crystal  space group  lab value  method  cell volume per atom [Å3/atom]
KPt4Ge2  P42/mnm  -  r2SCAN+rVV10  17.4
elpasolite CLLC  -  -  r2SCAN+rVV10  29.9
NaErCl4  P2/c  -  r2SCAN  26.9
AgGeSiP3  Cm  -  r2SCAN  20.1
Cu12AuO4(PO4)3  Cm  -  r2SCAN  12.0
MgCd2Se3  Cmc21  -  r2SCAN  28.0
CaLa8Ir4  C2/m  -  r2SCAN  35.2
lutetium(III) telluride  Fddd  -  r2SCAN  33.3
Mg2Hg3Se5  I-4m2  -  r2SCAN+rVV10  27.7
Ba7PbAl16O32  P3  -  r2SCAN0  14.6
β-V4As3  -  volume = 15.09 Å³/atom (diffraction)  PBEsol  14.3
TiSBr  Pmmn  -  r2SCAN+rVV10  21.8
TiMo2  I4/mmm  -  r2SCAN  15.7
KC3O4N3  C2/m  volume = 12.27 Å³/atom (93 K, diffraction)  r2SCAN  12.6
half-Heusler titanium cobalt antimonide  F-43m  -  r2SCAN  16.7
Ta63MoN64  I4/mmm  -  r2SCAN  10.8
AuIn15Se16S8  Cm  -  r2SCAN+rVV10  32.1
YZr2N3  I4/mmm  -  r2SCAN+rVV10  12.7
Y2CrSbO7  Imma  -  r2SCAN+U  12.0
Cs3Hg2MnCl9  R-3m  -  HSE06+D3  29.3
Sr8Co8O23  I4/mmm  -  r2SCAN  11.4
NaGaTiO4  Pmmn  -  r2SCAN+U  12.2
Sc3HfSi8  Pmm2  -  LDA  15.7
AgCuZnSiTe4  I-4  -  HSE06  28.5